Computed values

Cu3Au-type Pt3Sn; optB88-vdW; incompressibility 199 GPa
Ga5PAs4 [R3m]; PET-MAD-S 1.6 (machine-learned potential); incompressibility 66 GPa
ordered Sn0.5Ge0.2Si0.3 [R3m]; PET-MAD-S 1.6 (machine-learned potential); incompressibility 53 GPa
RhCu [Cm]; PET-OMat-S (machine-learned potential); incompressibility 184 GPa
rock-salt GaN; GGA-PBEsol; incompressibility 232 GPa; vs lab value: bulk modulus = 208 GPa (rock salt, high-pressure phase, bulk sample, high-pressure X-ray diffraction)
Al6PAs3Sb2 [P3m1]; PET-OMat-S (machine-learned potential); incompressibility 60 GPa
L12 Fe3Pd [Pm-3m]; EAM (force field); incompressibility 141 GPa
B2 RuAl [Pm-3m]; GGA-PBEsol; incompressibility 220 GPa; vs lab value: bulk modulus = 208 GPa
TaC [F-43m]; GGA-PBE; incompressibility 225 GPa; vs lab value: TaC (Fm-3m): bulk modulus = 344 GPa (room-temperature experiment of Brown et al. 1966)
Bi2Cd3Pd3 [Pm]; PET-OMAD-S (machine-learned potential); incompressibility 84 GPa
Rh2CuAl2 [P3m1]; MACE-MPA-0 (machine-learned potential); incompressibility 143 GPa
Al2C4Ti3V3 [P3m1]; SevenNet-l3i5 (machine-learned potential); incompressibility 158 GPa
CuSi4ZnZr2 [P-4m2]; PET-OMAD-S (machine-learned potential); incompressibility 124 GPa
C2Ge2NbSi3 [Amm2]; GFN1-xTB (tight binding) (remark: doubtful: it relaxed to a cell whose proportions differ from the given one's by over 8%); incompressibility 108 GPa
K2TaSbO6 [P4/mmm]; GGA-PBE; incompressibility 164 GPa
AsBeLi [P6_3/mmc]; GGA-PBE; incompressibility 49 GPa
BrCsI2Sn perovskite [P4/mmm]; GGA-PBEsol; incompressibility 19 GPa
cubic BaF2; SevenNet-0 (machine-learned potential); incompressibility 62 GPa; vs lab value: bulk modulus = 58.4 GPa (single crystal, 298 K, from single-crystal elastic constants)
B2 ScAg [Pm-3m]; r²SCAN; incompressibility 89 GPa
CdHgZnTe3 [Cc]; PET-OMat-S (machine-learned potential); incompressibility 36 GPa
BiO6Sr2Ta [R-3]; SevenNet-0 (machine-learned potential); incompressibility 128 GPa
ordered W0.5Mo0.5N [Amm2]; PET-OMAD-S (machine-learned potential); incompressibility 342 GPa
MgTiO3 [C2/c]; SevenNet-0 (machine-learned potential); incompressibility 105 GPa; vs lab value: MgTiO3 (R-3): bulk modulus = 161 GPa (single crystal, high-pressure single-crystal X-ray diffraction)
ordered Ba2Mg0.5Zn0.5As2 [I222]; PET-OMat-S (machine-learned potential); incompressibility 36 GPa